Task: estimate the GGA-PBEsol result for Cu3Bi (Fm-3m) (remark: without LO-TO splitting).
Answer: highest zone-center phonon 133 cm-1

Q: What does GGA-PBE give for cubic ZrO2 (Fm-3m) (at 5 GPa) (remark: without LO-TO splitting)?
A: The highest zone-center phonon is 566 cm-1.
Experimentally, ZrO2 (monoclinic, P21/c) at ambient pressure has a highest zone-centre phonon of 757 cm⁻¹ (highest Raman-active mode, Raman spectroscopy).

Task: estimate the PET-OMAD-S (machine-learned potential) result for Sn2CGe (P-4m2) (remark: without LO-TO splitting).
Answer: highest zone-center phonon 485 cm-1

Q: What does PET-OMat-S (machine-learned potential) give for BaGa2ZrO6 (P4/mmm) (remark: without LO-TO splitting)?
A: The highest zone-center phonon is 758 cm-1.

Q: What does vdW-DF-C09 give for D022 TaAl3 (uniaxial [001] strain of -2%) (remark: without LO-TO splitting)?
A: The highest zone-center phonon is 364 cm-1.

Q: What does GGA-PBE give for CaMgAsCl (Pmm2) (remark: without LO-TO splitting)?
A: The highest zone-center phonon is 321 cm-1.

Q: What does GGA-PBEsol give for D022 TiAl3 (I4/mmm) (remark: without LO-TO splitting)?
A: The highest zone-center phonon is 349 cm-1.

Q: What does Stillinger-Weber (force field) give for CdHgZnTe3 (P3m1) (-2.4% biaxial strain in the (0001) plane) (remark: without LO-TO splitting)?
A: The highest zone-center phonon is 269 cm-1.

Q: What does GGA-PBE give for a two-dimensional crystal of HfSe2 (+2.4% in-plane uniaxial strain perpendicular to the shortest lattice vector, other dimensions fixed) (remark: without LO-TO splitting)?
A: The highest zone-center phonon is 217 cm-1.

Task: estimate the GGA-PBEsol result for Si2C3 (I-4m2) (uniaxial [001] strain of +2.4%) (remark: without LO-TO splitting).
Answer: highest zone-center phonon 998 cm-1

Q: What does SevenNet-0 (machine-learned potential) give for cubic perovskite CsCdF3 (Pm-3m) (remark: without LO-TO splitting)?
A: The highest zone-center phonon is 325 cm-1.

Q: What does Stillinger-Weber (force field) give for HgZn4S5 (R3m) (remark: without LO-TO splitting)?
A: The highest zone-center phonon is 463 cm-1.

Q: What does GGA-PBE give for Y2RhZn (P4/mmm) (biaxially strained by +1.5% in the (001) plane) (remark: without LO-TO splitting)?
A: The highest zone-center phonon is 182 cm-1.

Q: What does Stillinger-Weber (force field) give for Cd4SSeTe2 (Pm) (remark: without LO-TO splitting)?
A: The highest zone-center phonon is 338 cm-1.

Task: estimate the PET-OMat-S (machine-learned potential) result for GaAlNP (R3m) (remark: without LO-TO splitting).
Answer: highest zone-center phonon 516 cm-1

Task: estimate the SevenNet-l3i5 (machine-learned potential) result for InGaN2 (P3m1) (biaxially strained by -2% in the (0001) plane) (remark: without LO-TO splitting).
Answer: highest zone-center phonon 618 cm-1

Task: estimate the PBEsol+D3(BJ) result for InGaAs2 (P3m1) (biaxially strained by -3% in the (10-10) plane) (remark: without LO-TO splitting).
Answer: highest zone-center phonon 275 cm-1

Q: What does GGA-PBE give for a two-dimensional crystal of AlN (remark: without LO-TO splitting)?
A: The highest zone-center phonon is 854 cm-1.

Task: estimate the MACE-MPA-0 (machine-learned potential) result for LiCuSi2 (Cmcm) (remark: without LO-TO splitting).
Answer: highest zone-center phonon 446 cm-1

Task: estimate the GGA-PBE result for ScBi2AlO6 (P-6m2) (remark: without LO-TO splitting).
Answer: highest zone-center phonon 770 cm-1

Q: What does rigid-ion Morse (force field) give for Sc2ZnSiO6 (P-6m2) (remark: without LO-TO splitting)?
A: The highest zone-center phonon is 985 cm-1.

Q: What does PBEsol+D3 give for InGaPAs (P3m1) (remark: without LO-TO splitting)?
A: The highest zone-center phonon is 330 cm-1.

Q: What does revPBE give for hexagonal diamond Si (P63/mmc) (-0.75% biaxial strain in the (0001) plane) (remark: without LO-TO splitting)?
A: The highest zone-center phonon is 502 cm-1.
Measurements on unstrained Si (4-layer polytype, P63/mmc) find a highest zone-centre phonon of 516 cm⁻¹ (powder, Raman at room temperature).

Q: What does LDA+U give for cubic RbCdF3 (remark: without LO-TO splitting)?
A: The highest zone-center phonon is 464 cm-1.